| crystal | space group | case | method | remark | result | experiment |
|---|---|---|---|---|---|---|
| MoO6Te | P4/mmm, No. 123 | - | LDA | doubtful | computed electronic band gap 0.37 eV | - |
| GaInSe2 | R3m, No. 160 | 2D slab, N = 2 layers | HSE06@PBE | - | computed electronic band gap 1.64 eV | - |
| AlGa2N3 | Imm2, No. 44 | (100) face, 7.9 Å thick | PBE+D3(BJ) | - | computed electronic band gap 1.77 eV | AlGa2N3 (alloy, P63mc): band gap 4.09 eV (film, photoluminescence peak) |
| GeSSnTe | R3m, No. 160 | neutral Vac_Te defect, 28-atom cell, μi = μi(pure element) | rev-vdW-DF2 | - | defect formation energy 2.04 eV | - |
| GeNi2Si | Pmc21, No. 26 | - | LDA | - | average DOS within approximately ±0.2 eV of the Fermi level 0.269 states/eV per atom | - |
| CdMg2O4Zn | P4/mmm, No. 123 | neutral F_i defect, calculated in a cell of 32 atoms | PBE+D3(BJ) | doubtful | net spin magnetisation per cell 0.333 μB; largest single-site spin moment (m_max) 0.121 μB | - |
| TiVO4 | I-4m2 | (100) surface, 7.5 Å film | PBE | - | WF 4.66 eV | - |
| C2IY3 | P-3m1, No. 164 | N_C defect, 1-in-8 replacement | PBE | - | substitution energy -2.48 eV | - |
| Rb2MnS2 | Ibam | Au substituting for Mn, 1 in 6 | r2SCAN | not the ground state | substitution energy 2.23 eV | - |
| CdMgSe2 | Pmn21, No. 31 | (010) face, 8.5 Å thick | PBEsol | - | CBM depth below vacuum 4.05 eV | - |
| pyrite-type germanium dioxide | - | (001) face, 9.5 Å thick | PBE | - | ionization potential 7.53 eV | - |
| C2NbTa | P4/mmm, No. 123 | (110) face, 8.9 Å thick | PET-OMat-S (machine-learned potential) | - | E_surf 1.14 J m-2 | - |
| AlInSb2 | P-4m2, No. 115 | - | PBEsol | - | mean atomic volume 31.8 Å^3/atom | - |
| Al2InSb3 | Cm, No. 8 | - | HSE06@PBE | - | computed largest Eg near the Fermi energy 1.491 eV; computed energy of the lowest unoccupied state relative to the highest occupied state 1.491 eV | - |
| AlN6Sc5 | C2/m, No. 12 | - | r2SCAN | - | a-axis length 16.29 Å; b 3.139 Å; length of lattice vector c 5.451 Å | - |
| Bi3SbTe6 | Cm | sheet, 2 layers | PBE0@PBE | - | computed minimum direct band gap 1.300 eV | - |
| BaIn4Si3 | P4/mmm, No. 123 | - | PBE | - | average DOS within approximately ±0.4 eV of the Fermi level 0.482 states/eV per atom | - |
| rutile-type zirconia | P42/mnm, No. 136 | (100) face, 9.8 Å thick | PBEsol | - | CBM depth below vacuum 3.71 eV | ZrO2 (phase not stated): electron affinity 2.5 eV |
| Pb2STe | R-3m, No. 166 | (11-20) face, 4.4 Å thick | PBE | - | computed minimum direct band gap 1.602 eV | - |
| low cristobalite (silica) | - | (100) face, 5.0 Å thick | r2SCAN+D3(BJ) | - | CBM depth below vacuum 2.45 eV | SiO2 (amorphous): electron affinity 0.9 eV (298 K) |
| AlAsGaSb | Cm, No. 8 | - | PBE | - | a-axis length 15.66 Å; b 4.217 Å; length of lattice vector c 7.305 Å; density 4.558 g/cm³; average nearest-neighbor distance 2.547 Å; cell angle beta (conventional cell) 117.6 ° | - |
| AgAl5 | C2/m | - | MACE-MPA-0 (machine-learned potential) | - | bulk modulus K 82 GPa | - |
| Ag3Cu3Sn2 | Pmm2, No. 25 | Cd_Ag defect (site 1 of 2), (100) biaxial strain ε∥ = -0.75% (ordered-cell indexing), 8.33% Cd | LDA | - | a-axis length 4.507 Å; b 5.672 Å; length of lattice vector c 4.853 Å; average bond length at the dopant site (12 nearest neighbors) 2.835 Å; relative variation of the volume per atom 0.183 % | - |
| N2ScY | C2/m, No. 12 | C_N defect (next to 3 Sc and 3 Y), 8.33% C substitution | PBE | doubtful | net spin magnetisation per cell 0.111 μB; largest single-site spin moment (m_max) 0.030 μB | - |